Formula, Space group, System, Functional, Remark, Result, experiment
cubic K3SbCl6, Fm-3m, -, PET-OMat-S+D3(BJ) (machine-learned potential), -, average volume per atom 33.9 Å^3/atom, -
cubic SnSrO3, Pm-3m, 12 GPa, PBE, -, average volume per atom 12.9 Å^3/atom, SnSrO3 (Pnma) at ambient pressure: volume = 13.07 Å³/atom (diffraction)
orthorhombic ZnMgO2, Cmmm, -, MACE-MPA-0 (machine-learned potential), -, enthalpy of formation -2.15 eV atom⁻¹, -
triclinic Re2O4Cl5, P1, (001) in-plane biaxial strain of +1.5%, PBEsol, doubtful, average electron effective mass 3.83 m_0, -
bcc Fe, Im-3m, -, PBE, -, average volume per atom 11.5 Å^3/atom, volume = 11.78 Å³/atom (diffraction)
trigonal Ga2NP, P3m1, -, PBEsol, -, elastic stiffness c44 51.58 GPa, -
monoclinic AlGa3Sb2As2, Cm, -, SevenNet-0 (machine-learned potential), -, average volume per atom 26.6 Å^3/atom, -
Li2FeNiO4, I-4m2, +0.8% biaxial strain in the (110) plane, PBEsol, -, strain component in the direction normal to (110) -0.413 %, -